Computed values

Calculations on spinel CoCr2O4 in Fd-3m with BLYP (remark: of the electrons alone, at long wavelengths) yield a n of 3.27 and a birefringence δ of 0.000.

With PBE, we obtain for zinc-blende GaN in F-43m a formation energy per atom of -0.44 eV atom⁻¹. Experimentally, GaN (P63mc) has a formation enthalpy of -160 kJ/mol (298 K, thermochemical tables).

With r²SCAN+D4, we obtain for PbBi2S4 in Pnma a lattice constant a of 11.976 Å, a lattice parameter b of 4.052 Å and a c lattice constant of 14.622 Å. Experimentally, PbBi2S4 (Pnma) has a = 11.742, b = 4.081, c = 14.522 Å (diffraction, on the paper's own axes).

With BEEF-vdW, we obtain for cubic RbBH4 in F-43m a mean atomic volume of 15.1 Å³/atom.

Calculations on ZrSiO4 in I41/amd with RPBE yield a lattice constant a of 6.732 Å and a c lattice constant of 6.053 Å. In the lab, it shows a = 6.607, c = 6.009 Å (zircon, natural, slightly radiation-damaged, R200 size fraction, X-ray powder diffraction).

Calculations on Heusler Co2FeGe in Fm-3m with MS2 yield a magnetic moment of 1.49 μB per atom. Measurements on it find a saturation moment per atom of 1.48 μB (Heusler).

With BLYP, we obtain for C15 Laves phase CeIr2 a lattice constant a of 7.766 Å. Experiment gives it a = 7.571 Å (C15 Cu2Mg type).

With PBEsol, we obtain for Ba2SmInTe5 in Cmc21 a lattice constant a of 4.534 Å, a lattice parameter b of 20.094 Å and a c lattice constant of 13.935 Å. In the lab, Ba2SmInTe5 (Cmc21) shows a = 4.535, b = 20.151, c = 14.086 Å (153 K, diffraction, on the paper's own axes).

Calculations on gamma'-MoC with revPBE+D3 yield an elastic modulus C33 of 496 GPa, an elastic modulus C44 of 205 GPa and an elastic modulus C66 of 177 GPa.

Calculations on olivine-type BeAl2O4 (with r2SCAN cell and atomic positions) with r²SCAN with independent particles and HSE06's gap, where absorption reaches 1 per μm yield a calculated optical band gap energy of 8.37 eV. Experimentally, BeAl2O4 (Pnma) has a band gap of 9.0 eV (approximate value).

With BEEF-vdW, we obtain for Na2In2GeS6 in Cc a formation energy per atom of -0.79 eV atom⁻¹.

Calculations on Hf5Sn3 in P63/mcm with PBEsol yield a lattice constant a of 8.347 Å and a c lattice constant of 5.656 Å. Experimentally, it has a = 8.376, c = 5.737 Å (diffraction).

With PBEsol, we obtain for monazite EuPO4 an elastic modulus C33 of 172 GPa, an elastic modulus C44 of 50.9 GPa and an elastic modulus C66 of 48.0 GPa.

With G₀W₀@r²SCAN, we obtain for LiBa4Ga5Se12 in P-421c (r2SCAN+rVV10 optimized structure) a calculated VBM–CBM gap of 3.46 eV.

With PBE, we obtain for ScCu2 in I4/mmm a formation energy per atom of -0.26 eV atom⁻¹.

With vdW-DF-cx, we obtain for rock salt CaTe a B0 of 40 GPa. In the lab, it shows a bulk modulus of 41.8 GPa (high-pressure X-ray diffraction).

Calculations on zabuyelite (Li2CO3) in C2/c with r²SCANh yield an εs of 5.2. In experiments on it, the static permittivity is 4.9 (291 K, at 0.2 MHz).

Calculations on γ-CuI in F-43m with r²SCAN+D3 yield an elastic modulus C33 of 58.8 GPa, an elastic modulus C44 of 22.9 GPa and an elastic modulus C66 of 22.9 GPa. As measured, it has a C44 of 18.2 GPa (sphalerite).

Calculations on PbO in P4/nmm with revPBE+D3 yield an electronic dielectric constant of 6.76.

Calculations on NdB4 in P4/mbm with AM05 yield a formation energy per atom of -0.58 eV atom⁻¹. Measurements on it find a formation enthalpy of -266 kJ/mol (give or take 0.016, at 298 K).

Calculations on MnP-type NiSi with r²SCAN+rVV10 yield a lattice constant a of 5.094 Å, a lattice parameter b of 3.349 Å and a c lattice constant of 5.541 Å. Measurements on it find a = 5.15, b = 3.35, c = 5.6 Å (powder, X-ray diffraction, on the paper's own axes).

Calculations on L21 Pd2TiIn with HSE06 yield a site-resolved spin magnetic moment of Ti of 0.65 μ_B.

With an optimally tuned hybrid, we obtain for α-Li3N (with r2SCAN cell and atomic positions) a calculated VBM–CBM gap of 2.33 eV. Experiment gives it a band gap of 2.18 eV (hexagonal alpha-Li3N, single crystal, optical measurement).

Calculations on Heusler Ni2NbGa with RPBE yield a lattice constant a of 6.034 Å. Measurements on it find a = 5.958 Å (Cu2MnAl type).

With optB86b-vdW, we obtain for KYbSiS4 in P21 a magnetic moment of 0.14 μB per atom.

Calculations on BaSnS2 in P21/c (on the r2SCAN+rVV10 structure) with QSGW yield a calculated smallest direct band-gap energy Eg,dir of 3.31 eV. Measurements on it find a band gap of 2.4 eV (monoclinic).

Calculations on diamond-cubic Ge in Fd-3m with r²SCAN yield a longitudinal sound speed of 5.24 km s⁻¹, a transverse speed of sound of 3.23 km s⁻¹ and a Debye temp. of 372 K. In the lab, Ge (Fd-3m) shows a longitudinal speed of sound of 5.18 km/s (293 K), a transverse speed of sound of 3.18 km/s (298 K, quasi-isotropic) and a Debye temperature of 366 K (cubic, 300 K).

With vdW-DF2, we obtain for TiS3 in P21/m (remark: without LO-TO splitting) an ω_max(Γ) of 513 cm-1. In experiments on it, the highest zone-centre phonon is 559 cm⁻¹ (type B, Ag diatomic stretching mode, Raman scattering).

With MACE-MPA-0 (a learned potential that was trained on PBE), at its own relaxed structure and not DFT's, we obtain for TaNi3 in P21/m a mean atomic volume of 12.4 Å³/atom. As measured, TaNi3 (Pmmn) has a volume of 12.22 Å³/atom (diffraction).

Calculations on magnetite (Fe3O4) with AM05 (remark: the same as without the splitting, since it is a metal in AM05) yield a frequency of the highest optical mode at Γ with LO–TO splitting of 616 cm-1.

With BLYP, we obtain for monazite-(Nd) (NdPO4) a B0 of 105 GPa. In experiments on it, the bulk modulus is 127 GPa (polycrystal).

Calculations on Ca10Ge16B6O51 in Pba2 with RPBE yield a calculated smallest direct band-gap energy Eg,dir of 2.87 eV.